Computed values

With optPBE-vdW, we obtain for BaPd₂Ga in Pmmn a density of states within about 0.2 eV of the Fermi level of 0.380 states/eV per atom.
With PET-OMat-S (machine-learned potential), we obtain for TaCrMo₄ in P2/m a bulk modulus of 234 GPa.
Calculations on a neutral La interstitial in LaPt3Sn in P4mm (30-atom cell, from the pure elements) with DFT-r2SCAN yield a formation energy of -0.82 eV.
With r2SCAN+SOC, we obtain for cadmium replacing gold (10-fold site) in PdAu₆ in P4/mmm (on 1 of 24 sublattice sites) a density of states within about 0.4 eV of the Fermi level of 0.291 states/eV per atom.
With DFT-PBEsol, we obtain for nickel replacing cobalt in WRh₂Co in Amm2 (on 1 of 8 sublattice sites) a density of states within about 0.4 eV of the Fermi level of 0.729 states/eV per atom, a spin polarisation near the Fermi level of -4.21 %, a net spin moment of the cell of 4.547 μB and a largest spin moment on one atom of 0.679 μB.
Calculations on a neutral native oxygen interstitial in PbPoMnO₆ in P312 (periodic cell with 27 atoms) with TM (remark: doubtful) yield a net spin moment of the cell of 7 μB and a largest spin moment on one atom of 2.591 μB.
Calculations on MgB₂C₂ in Pnnm with DFT-r2SCAN yield a calculated band gap of 1.58 eV.
Calculations on copper replacing tin in ilmenite-type ZnSnO₃ (on 1 of 8 sublattice sites) with r2SCAN0 (remark: doubtful) yield a calculated widest gap near the Fermi level of 2.350 eV. When undoped ZnSnO3 (R-3) is measured, the optical gap is 3.7 eV (at an unstated temperature, by optical absorption).
Calculations on NbW₂Al in Immm with HISS (remark: doubtful: it relaxed to a cell whose proportions differ from the given one's by over 8%) yield a density of states within about 0.4 eV of the Fermi level of 0.453 states/eV per atom.
Calculations on LaRuNiGa₂ in P4/nmm with MACE-MPA-0 (machine-learned potential) yield an elastic constant C11 of 133.9 GPa, an elastic constant C12 of 50.48 GPa, an elastic constant C13 of 56.35 GPa, an elastic constant C33 of 114.7 GPa and an elastic constant C44 of -2.18 GPa.
Calculations on a (110)-oriented surface of BaCuBi in I4₁md (thickness t = 8.3 Å) with HISS (remark: doubtful: it includes the strain energy of another functional's geometry) yield a surface energy of 0.51 J/m2.
With DFT-r2SCAN, we obtain for Sm₃YRh₄ in Im3̄m a volume of 20.9 Å³/atom.
With DFT-HSE06, we obtain for V4Mo3 in R-3m (remark: doubtful: it includes the strain energy of another functional's geometry) a formation energy of -0.13 eV/atom.
Calculations on neutral nitrogen at an interstitial site in Ca₂PtAu in Fm3̄m (periodic cell with 32 atoms) with HSE12s yield a density of states within about 0.4 eV of the Fermi level of 0.331 states/eV per atom.
With r2SCAN+rVV10, we obtain for a (010)-oriented surface of ThZrTiO₆ in Cm (thickness t = 3.9 Å) (remark: doubtful: it includes the strain energy of another functional's geometry) a surface energy of 1.09 J/m2.
With PET-OMat-S+D3(BJ) (machine-learned potential), we obtain for a neutral native indium interstitial in In₃Ga₄AlAs₈ in Cm (32-atom supercell, elemental reference states) a formation energy of 2.40 eV.